Computed values

DFT (LDA) run on Be3Mg3SeTe5 [P3m1] finished: harmonic average of the effective mass of holes over crystal directions = 0.503 mₑ
DFT-PBEsol run on Co2B [I4/mcm], AFM stacking of FM (001) layers finished: unit-cell parameter a = 4.901 angstrom, c lattice constant = 4.134 angstrom, theoretical density = 8.607 g/cm3, average nearest-neighbour interatomic distance = 2.090 angstrom; vs experimental value: Co2B (I4/mcm): a = 5.014, c = 4.215 Å, density 8100 kg/m³
DFT (LDA) run on Mg2Y3 [P4/mmm], at 6 GPa finished: DOS near EF (about ±0.2 eV) = 1.209 states/eV per atom
AK13 run on MgZn5S4Se2 [P3m1], P = 1 GPa finished: CBM effective mass = 0.30 mₑ
MS2 run on HfSnSe2Te2 [P3m1], P = 6 GPa finished: DOS near EF (about ±0.4 eV) = 0.285 states/eV per atom
LAK run on HfTiGe [P4/nmm], constrained to the HfTiSi lattice finished: DOS near EF (about ±0.2 eV) = 0.733 states/eV per atom
SevenNet-l3i5 (machine-learned potential) run on NaUO3 [Pm-3m] (remark: without LO-TO splitting) finished: maximum zone-center phonon frequency (no LO-TO splitting) = 428 1/cm
DFT (r2SCAN) run on Cd3Zn2Se3Te2 [R3m], P = 4 GPa finished: V/N = 22.1 Å3/atom
mBEEF run on Li3VO4 [P2/c], under uniaxial strain of -2% in the [010] direction finished: calculated lowest direct bandgap = 2.728 eV; vs experimental value: unstrained Li3VO4 (Pmn21): optical gap 3.87 eV (single crystal, UV-visible transmission edge)
r2SCAN+rVV10 run on ordered Sn0.625Ge0.375O [P4mm] finished: harmonic average of the effective mass of holes over crystal directions = 2.796 mₑ
DFT-PBEsol run on CsTlZn2P2 [P-3m1] finished: bulk modulus = 44 GPa
WC run on LaMnIn5 [P4/mmm], -1% (100) biaxial strain finished: net magnetization = 0.39 μB per atom
DFT (r2SCAN) run on AlB3N4 [R3m] finished: formation energy from the elements = -1.14 eV atom⁻¹
GFN1-xTB (tight binding) run on Ga8P4As3Sb [P3m1], under uniaxial strain of -1% in the [11-20] direction finished: energy relative to the unstrained structure = 0.584 meV per atom, uniaxial tensile stress (negative in compression) = -0.846 GPa
LMBJ run on Ga2S3 [Cm], under uniaxial strain of +0.8% in the [001] direction finished: calculated electronic band gap = 2.62 eV; vs experimental value: unstrained Ga2S3 (α): optical gap 3.42 eV (77 K)
DFT (r2SCAN) run on BaSnCl4 [P4/mmm] finished: harmonic average of the effective mass of holes over crystal directions = 1.328 mₑ, G_Hill = 10.34 GPa, Hill-averaged Young's modulus = 28.39 GPa, C11 = 53.25 GPa, C12 = 34.06 GPa
hybrid DFT (HSE06) run on AgGa2S3I [Cm] finished: calculated electronic band gap = 2.17 eV
DFT (r2SCAN) run on BaPbSn2O6 [Amm2], +1% (001) biaxial strain finished: V/N = 14.2 Å3/atom
SevenNet-0 (machine-learned potential) run on rock-salt YSe [Fm-3m], at 1.5 GPa finished: V/N = 23.7 Å3/atom; vs experimental value: YSe (Fm-3m) at ambient pressure: volume 23.19 Å³/atom (diffraction)
r2SCAN+D3(BJ) run on C10H11NTe [P-1], at 2 GPa finished: maximum distance from C to its first-shell neighbors = 1.412 angstrom, volume change = -11.47 %
hybrid DFT (HSE06) run on cubic KNbO3 finished: unit-cell parameter a = 3.980 angstrom, theoretical density = 4.741 g/cm3, average nearest-neighbour interatomic distance = 2.155 angstrom, minimum first-shell distance around O = 1.990 angstrom, maximum distance from O to its first-shell neighbors = 1.990 angstrom; vs experimental value: a = 4.021 Å (cubic perovskite, cubic phase, above Curie temperature), density 4.634 g/cm³ (cubic perovskite, calculated from crystal structure)
DFT (r2SCAN) run on Fe3Co3Pt2 [Fmmm], -0.75% (010) biaxial strain (remark: doubtful: it relaxed to a cell whose proportions differ from the given one's by over 8%) finished: DOS near EF (about ±0.2 eV) = 0.642 states/eV per atom, spin polarization P close to the Fermi level = -61.38 %, maximum atom-resolved spin moment = 3.215 μB, energy relative to the unstrained structure = 1.156 meV per atom, mean in-plane stress σ∥ (positive = tensile) = -2.122 GPa
hybrid DFT (HSE06) run on MgCuGaTe3 [Cm] finished: theoretical density = 5.039 g/cm3, average nearest-neighbour interatomic distance = 2.632 angstrom, unit-cell parameter a = 14.51 angstrom, cell length b = 4.361 angstrom, c lattice constant = 6.229 angstrom, ∠(a, c) of the conventional cell = 115.3 °
SOGGA run on TiSe2 [R-3m], +0.8% (0001) biaxial strain (remark: doubtful: the average over energy may be far from the value at the Fermi level itself, and can even change the other way) finished: DOS near EF (about ±0.2 eV) = 0.308 states/eV per atom